Calculated properties

Q: What does DFT-HSE06 give for Ga3Al5As8 in Pm?
A: The calculated width of the largest electronic gap close to EF is 2.112 eV and the calculated HOMO-LUMO gap is 2.112 eV.

Q: What does DFT (LDA) give for Ga2B5N6As in Cm, no. 8?
A: The calculated width of the largest electronic gap close to EF is 0.480 eV and the calculated HOMO-LUMO gap is 0.480 eV.

Task: estimate the DFT-HSE06 result for a neutral Ga-on-P antisite defect (site 4 of 4) in Ga7AlP4As4 in R3m, no. 160 (periodic cell with 48 atoms) (remark: doubtful: the moment doesn't fit the electron count, so bands are partly filled on this k-mesh).
Answer: calculated width of the largest electronic gap close to EF 0.848 eV, calculated HOMO-LUMO gap 0.000 eV, total magnetic moment per cell 1 μ_B and largest atomic spin magnetic moment 0.128 μ_B

Task: estimate the DFT-r2SCAN result for a Ba atom occupying a La lattice site in LaCrO3 (lanthanum chromite) in R-3c, no. 167 (substitution level 1/8).
Answer: calculated width of the largest electronic gap close to EF 2.279 eV and calculated HOMO-LUMO gap 0.000 eV
In experiments on undoped LaCrO3 (Pnma), the band gap is 3.21 eV (powder).

Task: estimate the MN15 result for a neutral interstitial O atom in Na2Al2SSe3 in C2, no. 5 (periodic cell with 48 atoms).
Answer: calculated width of the largest electronic gap close to EF 5.156 eV and calculated HOMO-LUMO gap 5.156 eV

Task: estimate the WC result for a neutral Cs vacancy in Cs2AgAs in Cmcm (32-atom cell) (remark: doubtful: the moment doesn't fit the electron count, so bands are partly filled on this k-mesh).
Answer: calculated width of the largest electronic gap close to EF 1.016 eV and calculated HOMO-LUMO gap 0.000 eV

Q: What does DD-r²SCANH give for a Te atom occupying a Zn lattice site in ZnO (zinc oxide) (substitution level 1/18) (remark: doubtful)?
A: The calculated width of the largest electronic gap close to EF is 2.014 eV.
Measurements on undoped ZnO (P63mc) find a band gap of 3.3 eV (298 K).

Q: What does DFT-HSE06 give for an Au atom occupying a Mg lattice site in Rb2MgMnF6 in Fm-3m, no. 225 (substitution level 1/4)?
A: The calculated width of the largest electronic gap close to EF is 2.879 eV, the calculated HOMO-LUMO gap is 0.000 eV, the total magnetic moment per cell is 19 μ_B and the largest atomic spin magnetic moment is 4.509 μ_B.

Q: What does DFT-PBEsol give for a Sn atom occupying a Te lattice site in hexagonal zinc telluride in P63mc, no. 186 (substitution level 1/18)?
A: The calculated width of the largest electronic gap close to EF is 0.788 eV and the calculated HOMO-LUMO gap is 0.000 eV.
Measurements on ZnTe (P63mc) find a band gap of 2.3 eV (nanostructure, micro-photoluminescence of single nanowires at room temperature).

Q: What does DD-r²SCANH give for KAgF4 (potassium tetrafluoroargentate(III)) in I4/mcm, no. 140 (remark: doubtful)?
A: The calculated width of the largest electronic gap close to EF is 6.969 eV.

Q: What does DFT-HSE06 give for a La atom occupying a Ba lattice site in Ba3Sr3As4P2 in P-62m, no. 189 (substitution level 1/9)?
A: The calculated width of the largest electronic gap close to EF is 0.738 eV and the calculated HOMO-LUMO gap is 0.000 eV.

Q: What does DSH give for HgZn4S2Te3 in Cm?
A: The calculated width of the largest electronic gap close to EF is 1.546 eV and the calculated HOMO-LUMO gap is 1.546 eV.

Task: estimate the HISS result for a Cd atom occupying a Tl lattice site (next to 2 At and 4 Br) in Tl4Br3At in Cmmm, no. 65 (substitution level 1/16).
Answer: calculated width of the largest electronic gap close to EF 1.429 eV, calculated HOMO-LUMO gap 0.925 eV, total magnetic moment per cell 1 μ_B and largest atomic spin magnetic moment 0.471 μ_B

Task: estimate the N12 result for an Ag atom occupying an Al lattice site in cubic aluminum nitride in F-43m, no. 216 (substitution level 1/27).
Answer: calculated width of the largest electronic gap close to EF 2.088 eV and calculated HOMO-LUMO gap 0.000 eV
Measurements on undoped AlN (zinc blende, F-43m) find a band gap of 5.34 eV (indirect).

Task: estimate the DD-RSH-CAM result for Cs2ZnP2Se6 in P-1, no. 2.
Answer: calculated width of the largest electronic gap close to EF 3.565 eV and calculated HOMO-LUMO gap 3.565 eV

Task: estimate the revM11 result for a Tl atom occupying an In lattice site in In2MnTeO8 in Cmmm, no. 65 (25% Tl doping).
Answer: calculated width of the largest electronic gap close to EF 6.934 eV, calculated HOMO-LUMO gap 6.934 eV, total magnetic moment per cell 6 μ_B and largest atomic spin magnetic moment 3.088 μ_B